{"formula": "Hf2TcCo", "sg": "Fm-3m", "xc": "r²SCAN", "maximum atomic magnetic moment μ_max [μB]": 1.21, "spontaneous magnetization [T]": 0.00, "modulus of the electron spin polarization P(E_F) [%]": 0.00, "magnetic energy difference ΔE = E_other − E_FM (lowest-energy other order) [meV per magnetic atom]": -154}
{"formula": "MnBa2TeO6", "sg": "Fm-3m, no. 225", "xc": "r2SCAN+U", "maximum atomic magnetic moment μ_max [μB]": 4.22, "spontaneous magnetization [T]": 0.00, "magnetic energy difference ΔE = E_other − E_FM (lowest-energy other order) [meV per magnetic atom]": -31, "lab value": "ordered moment 4.34 μB (for Mn, 2.1 K, neutron powder diffraction)"}
{"formula": "Co5Mn", "sg": "P-62m, no. 189", "xc": "r²SCAN", "maximum atomic magnetic moment μ_max [μB]": 3.39, "spontaneous magnetization [T]": 2.16, "modulus of the electron spin polarization P(E_F) [%]": 60, "magnetic energy difference ΔE = E_other − E_FM (lowest-energy other order) [meV per magnetic atom]": 34.8}
{"formula": "GdLa2O3", "sg": "P-3m1, no. 164", "xc": "r²SCAN", "maximum atomic magnetic moment μ_max [μB]": 6.89, "spontaneous magnetization [T]": 0.00, "modulus of the electron spin polarization P(E_F) [%]": 0.00, "magnetic energy difference ΔE = E_other − E_FM (lowest-energy other order) [meV per magnetic atom]": -12}
{"formula": "BaNdEuNbO6", "sg": "P-1", "xc": "r²SCAN", "remark": "4f moments left out", "maximum atomic magnetic moment μ_max [μB]": 6.66, "spontaneous magnetization [T]": 0.00, "magnetic energy difference ΔE = E_other − E_FM (lowest-energy other order) [meV per magnetic atom]": -1}
{"formula": "NiAsO3", "sg": "P-31m, no. 162", "xc": "HSE", "maximum atomic magnetic moment μ_max [μB]": 1.72, "spontaneous magnetization [T]": 0.00, "magnetic energy difference ΔE = E_other − E_FM (lowest-energy other order) [meV per magnetic atom]": -8}
{"formula": "Co2KSe3", "sg": "Cmcm, no. 63", "xc": "r2SCANh", "remark": "the magnetic order is undecided", "maximum atomic magnetic moment μ_max [μB]": 2.32, "spontaneous magnetization [T]": 0.00, "magnetic energy difference ΔE = E_other − E_FM (lowest-energy other order) [meV per magnetic atom]": -47}
{"formula": "RuMn2Ba3O9", "sg": "C2/m, no. 12", "xc": "r2SCAN+U", "maximum atomic magnetic moment μ_max [μB]": 2.97, "spontaneous magnetization [T]": 0.00, "magnetic energy difference ΔE = E_other − E_FM (lowest-energy other order) [meV per magnetic atom]": -74}